DFT results

compound	space group	case	functional	remark	result	experiment
TaAs2	I4/mmm	-	GGA-PBEsol	-	stiffness matrix element C13 91.38 GPa; stiffness matrix element C33 291.6 GPa; stiffness matrix element C44 76.16 GPa; Voigt-Reuss-Hill Poisson ratio ν_VRH 0.261; speed of sound (longitudinal, polycrystalline) 5.012 km s⁻¹; polycrystalline transverse sound velocity 2.849 km s⁻¹	-
MgPbSe2	#166	-	PBE0@PBE	-	theoretical smallest direct gap 1.880 eV	-
chalcopyrite-type LiPN2	-	-	GGA-PBEsol	-	theoretical Eg 3.63 eV	-
layered LiRhO2	#166	-	GGA-PBE	-	ε(0) 31.4	-
K3AuO	Pm-3m	-	GGA-PBEsol	-	volume per atom 28.2 Å³ per atom	volume = 28.78 Å³/atom (diffraction)
Li2CP2	#139	-	PET-OMat-S (machine-learned potential)	-	stiffness matrix element C44 2.33 GPa; Voigt-Reuss-Hill Poisson ratio ν_VRH 0.384	-
GaB3P4	#215	-	GGA-PBEsol	doubtful: the gap is so narrow that the bands may be inverted	effective mass of electrons 0.22 mₑ	-
NiAs-type SnCu	P63/mmc	+2.4% biaxial strain in the (0001) plane	PBE+D3(BJ)+SOC	-	volume per atom 19.1 Å³ per atom	unstrained SnCu (P63/mmc): volume = 19.33 Å³/atom (diffraction)
B2 NiGa	-	-	GGA-PBE	doubtful: it includes the strain energy of another functional's geometry	formation energy -0.30 eV per atom	formation enthalpy = -89.81 kJ/mol (powder, 298 K, direct synthesis calorimetry)
rock-salt BaSe	-	-1% biaxial strain in the (001) plane	GGA-PBE	-	volume per atom 37.2 Å³ per atom	unstrained BaSe (Fm-3m): volume = 35.94 Å³/atom (diffraction)
RhIrAgCu	#156	-	PET-MAD-S 1.6 (machine-learned potential)	-	stiffness matrix element C44 54.14 GPa; Voigt-Reuss-Hill Poisson ratio ν_VRH 0.300; speed of sound (longitudinal, polycrystalline) 4.545 km s⁻¹; polycrystalline transverse sound velocity 2.431 km s⁻¹; θD from elastic constants 333.1 K	-
SrPd2P2	#139	-	optB88-vdW	-	DOS within ~0.2 eV of EF 0.388 states/eV per atom	-
BeZnS2	R3m	+1% uniaxial strain along [0001]	PET-MAD-S 1.6 (machine-learned potential)	-	strain-induced change in total energy 0.841 meV/atom; uniaxial stress (tension positive) 1.597 GPa	-
NiSi2	Fm-3m	-2.25% uniaxial strain along [001], other dimensions held	PET-OMat-S (machine-learned potential)	-	strain-induced change in total energy 3.752 meV/atom; uniaxial stress (tension positive) -4.042 GPa	-
ZnAgSb	F-43m	-	PET-OMAD-S (machine-learned potential)	without LO-TO splitting	highest Γ-point phonon frequency 145 cm-1	-
WHfN2	#187	-	PET-OMAD-S (machine-learned potential)	without LO-TO splitting	highest Γ-point phonon frequency 584 cm-1	-
hexagonal TiB2	-	-	GGA-PBEsol	without LO-TO splitting	highest Γ-point phonon frequency 902 cm-1	-
Al	-	+0.8% biaxial strain in the (111) plane	GGA-PBEsol	-	theoretical Eg 0.00 eV	unstrained Al (Fm-3m): band gap = 0 eV (a metal, no gap)
B2 MgSc	Pm-3m	-	GGA-PBEsol	-	resistivity ρ at 300 K 26.6 uOhm cm	-
rock-salt InTe	-	-1% biaxial strain in the (111) plane	vdW-DF-C09	-	DOS within ~0.2 eV of EF 0.464 states/eV per atom; mean Fermi velocity ⟨vF⟩ 9.954 10⁵ m/s; average in-plane stress (σxx + σyy)/2 (tensile > 0) -0.576 GPa	-
TaSb2	#12	-	GGA-PBEsol	-	θD from elastic constants 320.8 K	-
GaSb	-	-	GGA-PBEsol	-	calculated Vickers hardness (empirical relation) 4.649 GPa; speed of sound (longitudinal, polycrystalline) 4.084 km s⁻¹; polycrystalline transverse sound velocity 2.351 km s⁻¹; θD from elastic constants 254.3 K	Knoop hardness = 4.48 GPa (sphalerite, varies by 0.27 GPa with indenter orientation), longitudinal speed of sound = 4.26 km/s (298 K), transverse speed of sound = 2.52 km/s, Debye temperature = 270 K (ZnS type)
perovskite KMgF3	-	-	PET-OMAD-S (machine-learned potential)	-	bulk modulus K 72 GPa	bulk modulus = 75.11 GPa (perovskite, single crystal, 293 K, adiabatic, ultrasonic pulse)
BeZnSeTe	P3m1	-1% biaxial strain in the (0001) plane	GGA-PBEsol	-	bulk modulus K 67 GPa	-
wurtzite CdS	P63mc	-	MS2	-	formation energy -0.62 eV per atom	formation enthalpy = -34.6 kcal/mol (291 K)
Mg3ZnS4	P-43m	-	PET-MAD-S 1.6 (machine-learned potential)	-	average κL at 300 K 20.70 W m-1 K-1; Tr(κL)/3 at 300 K with zero isotopic mass variance 22.02 W m-1 K-1	-
AlSb	-	at 2 GPa	r²SCAN	-	volume per atom 28.4 Å³ per atom	AlSb (F-43m) at ambient pressure: volume = 28.86 Å³/atom (diffraction)
NbMo5Pt2	#115	-	LDA+SOC	-	theoretical Eg 0.00 eV	-
rock-salt SrTe	-	-	GGA-PBEsol	-	mass density 4.938 g cm⁻³; nearest-neighbor distance averaged over all atoms 3.308 angstrom; lattice parameter a 6.615 angstrom; Te-site bond length averaged over the 6 nearest neighbours 3.308 angstrom	density = 4.83 g/cm³ (rock-salt), a = 6.66 Å (NaCl type, 298 K)
RbO3I	#160	-	WC	-	formation energy -0.94 eV per atom	-
NaZnP	#216	-	GGA-PBEsol	-	volume per atom 18.5 Å³ per atom	-
ordered Mo0.5W0.5N	#187	-	GGA-PBEsol	without LO-TO splitting	highest Γ-point phonon frequency 516 cm-1	-